Calculated properties

Q: What does LDA give for Zr5SiN8 [R-3m] (at 10 GPa)?
A: The effective mass of electrons is 0.30 m_e.

Task: estimate the PBE result for Sr$_{2}$AsH [P4/mmm] (-1% biaxial strain in the (001) plane).
Answer: volume per atom 26 A^3/atom

Q: What does rev-vdW-DF2 give for Mo$_{3}$S$_{4}$Se$_{2}$ [P3m1]?
A: The density of states within about 0.2 eV of the Fermi energy is 0.386 states/eV per atom.

Task: estimate the r²SCAN result for SnZn$_{2}$SeTe$_{2}$ [P$\bar{3}$m1].
Answer: density of states within about 0.2 eV of the Fermi energy 0.167 states/eV per atom

Task: estimate the PBEsol result for GaScN2 [R3m].
Answer: crystal density 4.618 g/cm³, mean distance to the closest neighbouring atom 1.988 Å, cell parameter a 3.305 Å, c lattice constant 16.27 Å and mean distance between the scandium site and the 4 closest atoms 2.062 Å

Q: What does PBEsol give for Si$_{2}$CGe [Pmn2$_{1}$] (+1.2% shear strain between [001] and [010])?
A: The density of states within about 0.2 eV of the Fermi energy is 0.133 states/eV per atom, the energy difference ΔE with respect to the unstrained lattice is 0.734 meV atom⁻¹ and the shear stress is 1.319 GPa.

When unstrained Sn (α (gray), Fd-3m) is measured, the density is 5.77 g/cm³ (293 K).
Q: What does PBEsol give for alpha-Sn (-0.8% uniaxial strain along [001])?
A: The crystal density is 5.697 g/cm³, the mean distance to the closest neighbouring atom is 2.822 Å, the shortest Sn–neighbor distance in the first coordination shell is 2.822 Å, the longest Sn–neighbour distance in the first coordination sphere is 2.822 Å and the average transverse strain is 0.276 %.

Q: What does PBE give for ordered GaSb$_{0.25}$As$_{0.75}$ [R3m]?
A: The crystal density is 5.125 g/cm³, the mean distance to the closest neighbouring atom is 2.510 Å, the cell parameter a is 4.152 Å, the c lattice constant is 40.71 Å and the mean distance between the antimony site and the 4 closest atoms is 2.624 Å.

Task: estimate the PBE result for CoZnSi$_{2}$As$_{2}$ [R3m] (remark: doubtful: it includes the strain energy of another functional's geometry).
Answer: E$_{f}$ 0.1 eV/atom

Q: What does PBE+D3(BJ) give for GaB$_{3}$N$_{2}$P$_{2}$ [Imm2] (+1.6% biaxial strain in the (010) plane, other dimensions held)?
A: The energy difference ΔE with respect to the unstrained lattice is 7.060 meV atom⁻¹ and the direction-averaged in-plane stress σ$_{ip}$ (positive for tension) is 4.739 GPa.

Q: What does PBE give for marcasite-type RuAs2 [Pnnm] (at 8 GPa)?
A: The lowest optical phonon frequency at Γ (imaginary shown as negative) is 128.8 1/cm.

Experimentally, unstrained Al4C3 (R-3m) has a highest zone-centre phonon of 864.4 cm⁻¹ (powder, Raman).
Q: What does PBEsol give for rhombohedral Al$_{4}$C$_{3}$ (+3% biaxial strain in the (0001) plane, other dimensions held) (remark: without LO-TO splitting)?
A: The highest Γ-point phonon frequency is 843 1/cm.

In the lab, InSb (F-43m) shows a volume of 33.98 Å³/atom (diffraction).
Q: What does r²SCAN give for zinc-blende InSb [F$\bar{4}$3m]?
A: The volume per atom is 35 A^3/atom.

Task: estimate the PBE+D3(BJ) result for CdHgI4 [P-4m2] (-2.25% biaxial strain in the (001) plane, other dimensions held).
Answer: mean distance to the closest neighbouring atom 2.810 Å, shortest Hg–neighbor distance in the first coordination shell 2.820 Å and longest Hg–neighbour distance in the first coordination sphere 2.820 Å

Task: estimate the PBEsol result for ordered Mg$_{0.5}$Cd$_{0.5}$S [R$\bar{3}$m].
Answer: calculated band gap 1.3 eV

Task: estimate the PET-OMat-S (machine-learned potential) result for the Rh-Co compound RhCo [P$\bar{3}$m1].
Answer: isotropic shear modulus μ (Hill approximation) 115.6 GPa, modulus of elasticity (Hill average) 294.2 GPa, stiffness matrix element C11 405.4 GPa, stiffness matrix element C12 137.6 GPa, stiffness matrix element C13 111.7 GPa and stiffness matrix element C33 403.0 GPa

Q: What does rSCAN give for TiZr$_{2}$Ta$_{5}$Si$_{4}$ (titanium zirconium tantalum silicide) [Cmm2] (-3% uniaxial strain along [010])?
A: The calculated band gap is 0.0 eV.

Q: What does PBE give for Ge$_{5}$CSi$_{10}$ [P1]?
A: The density of states within about 0.4 eV of the Fermi energy is 0.060 states/eV per atom.

Q: What does r²SCAN give for PbCaZr$_{2}$O$_{6}$ (lead calcium zirconium oxide) [P4/mmm]?
A: The calculated band gap is 3.4 eV.

Q: What does PET-OMat-S (machine-learned potential) give for Mn2AuNiSb2 [P-62m] (remark: without LO-TO splitting)?
A: The highest Γ-point phonon frequency is 231 1/cm.

Task: estimate the LDA result for NaNbSe$_{2}$ (sodium niobium selenide) [P6$_{3}$/mmc] (-1.2% biaxial strain in the (0001) plane).
Answer: effective mass of electrons 0.46 m_e

Task: estimate the PBEsol result for Mn$_{2}$Ni$_{4}$MgSi (manganese nickel magnesium silicide) [R$\bar{3}$m].
Answer: density of states within about 0.2 eV of the Fermi energy 0.639 states/eV per atom, spin polarization around the Fermi energy -23.14 % and maximum site-projected spin moment 3.192 μ_B

Q: What does LDA give for CoCu [C2/m]?
A: The net magnetization is 0.7 μ_B/atom.

When unstrained CaF2 (Fm-3m) is measured, the smallest direct gap is 12.1 eV (far-UV reflectance).
Task: estimate the mBJ result for fluorite CaF$_{2}$ (+1.2% biaxial strain in the (001) plane).
Answer: calculated lowest direct bandgap 10.21 eV